Calculated properties

Q: What does rev-vdW-DF2 give for wurtzite lithium chloride?
A: The volume per atom is 20.6 Å^3/atom.
Measurements on LiCl (Fm-3m) find a volume of 17.00 Å³/atom (diffraction).

Task: estimate the SevenNet-0 (machine-learned potential) result for Ag4Zn2TiGeTe8 (space group C2).
Answer: bulk modulus B 40 GPa

Q: What does PBEsol give for Y6As2Sb3Bi (space group C2/m)?
A: The volume per atom is 27.2 Å^3/atom.

Task: estimate the PBEsol result for ScOF (space group Pmmn) (remark: doubtful).
Answer: electron effective mass m* 1.75 m₀

Q: What does PET-OMAD-S (machine-learned potential) give for Zn2Cd3Te5 (space group Cm, No. 8) (remark: without LO-TO splitting)?
A: The highest-frequency Γ mode without LO–TO splitting is 181 cm⁻¹.

Task: estimate the PBEsol result for Zn5Co4Fe (space group P4/mmm, No. 123) (remark: doubtful: it relaxed to a cell whose proportions differ from the given one's by over 8%).
Answer: magnetic moment per atom 0.66 Bohr magnetons per atom

Task: estimate the mBEEF result for Sn2SiSSe5 (space group P3m1).
Answer: hole conductivity effective mass (directional harmonic mean) 0.600 m₀

Q: What does PBEsol give for PtNp (space group Cmcm, No. 63)?
A: The magnetic moment per atom is 1.95 Bohr magnetons per atom.